As1 Cs1 O2 (space group Ama2, no. 40) by HSE06 → computed band gap E_g 4.73 eV
Cs2 F5 O1 V1 (space group I4mm, no. 107), gap: HSE06 by the Bethe-Salpeter equation (on r2SCAN's bands, from HSE06's gap) → optical gap (first bright exciton, based on the HSE06 fundamental gap) 2.75 eV
TiNb₂Sn intermetallic (space group F-43m, no. 216) by r2SCAN → volume per atom 18.2 A^3/atom
Ag3 Cl1 Ge1 S3 (space group Cmc2₁, no. 36) by r2SCAN+rVV10 → ρ 4.96 g/cc, cohesion energy 3.37 eV atom⁻¹
MgMoO₄ (magnesium molybdenum oxide) (space group P-42₁m, no. 113) by BEEF-vdW → computed band gap E_g 1.65 eV; vs experiment: MgMoO4 (C2/m): band gap 4.97 eV (single crystal, optical absorption edge)
ordered W₀.₅Mo₀.₅S₂ (space group P-6m2, no. 187) by r2SCAN+D4 → ρ 6.21 g/cc, energy relative to the most stable decomposition products 0 meV/atom
C3 Mg2 O3 Ti4 (space group P-3m1, no. 164) by r2SCAN → ρ 4.53 g/cc, energy relative to the most stable decomposition products 27 meV/atom, cohesion energy 6.43 eV atom⁻¹, electronic density of states at the Fermi level N(E_F) 0.18 per eV per atom
Ra₅Ge₃ (radium germanide) (space group I4/mcm, no. 140) by r2SCAN → magnetic moment 0.00 μ_B/atom
CsUVO₆ (cesium uranium vanadium oxide) (space group P2₁/c, no. 14) by r2SCAN, of the electrons alone, at long wavelengths → Δn 0.277, index of refraction 1.946; vs experiment: refractive index 2.79 (at 589 nm, greatest principal value, synthetic anhydrous analogue of margaritasite)
Sc₄SnN₃ (scandium tin nitride) (space group P3m1, no. 156) by PBE → magnetic moment 0.00 μ_B/atom
Li₂Tm₂Zn₁₅ intermetallic (space group R-3m, no. 166) by r2SCAN → formation enthalpy -0.28 eV atom⁻¹
Rb₂SnO₂ (rubidium tin oxide) (space group P2₁/m, no. 11) by the Bethe-Salpeter equation (on r2SCAN's bands) → Bethe-Salpeter binding energy E_b of the first singlet exciton 0.507 eV, E(first bright exciton) − E(S_1) 86 meV, energy spacing from the lowest singlet exciton (S_1) to the first nondark one 86 meV, total oscillator strength density of the lowest-lying bright exciton 1.10 per nm³, lowest bright exciton oscillator strength for optimally polarised light 3.3 per nm³, energy of the lowest singlet exciton relative to the lowest triplet 253.9 meV